With DFT-r2SCAN, we obtain for PrCu2Ga (space group Fm-3m) a volume of 17.9 Å³/atom.
Calculations on rubidium hexafluoromanganate(IV) (Rb2MnF6) (space group Fm-3m) with DFT-r2SCAN yield a volume of 16.8 Å³/atom. When Rb2MnF6 (Fm-3m) is measured, the volume is 16.64 Å³/atom (diffraction).